BaS in P6_3/mmc, no. 194 (uniaxial strain ∥ [1-100]: +2.4%) was studied in r2SCAN, where its average volume per atom equals 33.9 Å^3/atom. Experimentally, unstrained BaS (Fm-3m) has a volume of 32.58 Å³/atom (diffraction).
Within PBEsol, β-N4Sn3 (uniaxial strain ∥ [0001]: -4.5%) is found to have an average volume per atom of 16.2 Å^3/atom.
Within PET-MAD-S 1.6 (machine-learned potential), SrPbZrTiO6 in Pmm2 (-3% uniaxial strain along [001]) is found to have an average volume per atom of 13.3 Å^3/atom.
Within LAK, Ga2Y in P6/mmm, no. 191 is found to have an average volume per atom of 21.5 Å^3/atom. When Ga2Y (P6/mmm) is measured, the volume is 21.10 Å³/atom (diffraction).
ordered W0.25Mo0.75N in P-3m1, no. 164 (uniaxial strain ∥ [0001]: -1.5%) was studied in PET-MAD-S 1.6 (machine-learned potential), where its average volume per atom equals 9.9 Å^3/atom.
Within PBE, Hf2RuNi in P4/mmm is found to have an average volume per atom of 16.6 Å^3/atom.
YLuAl2O6 in I-42m was studied in LDA, where its average volume per atom equals 9.6 Å^3/atom.
Within PET-OMAD-S (machine-learned potential), C3Mo2N4Ti5 in Imm2, no. 44 is found to have an average volume per atom of 9.6 Å^3/atom.